First-principles data

SnGe3S6Se2 (space group P1, No. 1) by DFT-PBEsol -> formation energy per atom -0.31 eV/atom
monoclinic AlGaO3(100) slab, 17.7 Å thick film by DFT-PBEsol -> electron affinity χ 3.89 eV
PbSiGe2 (space group R3m), (11-20) surface, 8.5 Å film by DFT-PBE -> mean distance to the closest neighbouring atom 2.516 angstrom, film thickness (nucleus to nucleus) 7.683 angstrom, minimum nearest-neighbour distance 2.426 angstrom
face-centered cubic hafnium by optB86b-vdW -> density of electronic states g(E) within roughly 0.2 eV on either side of the Fermi level 1.436 states/eV per atom, mean Fermi velocity ⟨v_F⟩ 4.750 10⁵ m/s
TiZr2HfN4 (space group R3m, No. 160), neutral antisite Zr on the Ti sublattice, simulation box of 32 atoms by DFT-r2SCAN -> density of electronic states g(E) within roughly 0.4 eV on either side of the Fermi level 0.326 states/eV per atom
B3 aluminum arsenide(110) slab, 10.0 Å thick film by PBE+D3 (remark: doubtful: it includes the strain energy of another functional's geometry) -> specific surface energy 0.95 J/m^2
Bi2Sb2SeTe5 (space group Cm, No. 8), 2D form, 2 layers thick by PBE+D3(BJ) -> cleaving energy 0.45 J/m^2
Li2AuP (space group P63/mmc), (0001) surface, 11.7 Å film by DFT-PBE -> specific surface energy 0.39 J/m^2
cubic BaSnO3 (space group Pm-3m) by r2SCAN+D3(BJ) -> v_L (polycrystal) 6.568 km/s, aggregate shear-wave velocity V_S 3.860 km/s, θ_D from the mean sound velocity 528.7 K [experiment: longitudinal speed of sound = 6373 m/s (cubic, ceramic, about 95% dense, ultrasonic pulse-echo), transverse speed of sound = 3814 m/s (ceramic, 95% dense, ultrasonic pulse-echo), Debye temperature = 497 K (cubic, single crystal, calorimetric)]
α-chromium by DFT-PBE (remark: doubtful) -> mean atomic volume 11.5 Å^3/atom [experiment: volume = 11.99 Å³/atom (diffraction)]
praseodymium oxyselenide (Pr2O2Se) (space group P-3m1, No. 164), (11-20) surface, 3.9 Å thick film by DFT-PBEsol -> calculated bandgap energy 0.00 eV
InNiTh(10-10) slab (space group P-62m, No. 189), 12.5 Å thick film by DFT-r2SCAN -> specific surface energy 1.48 J/m^2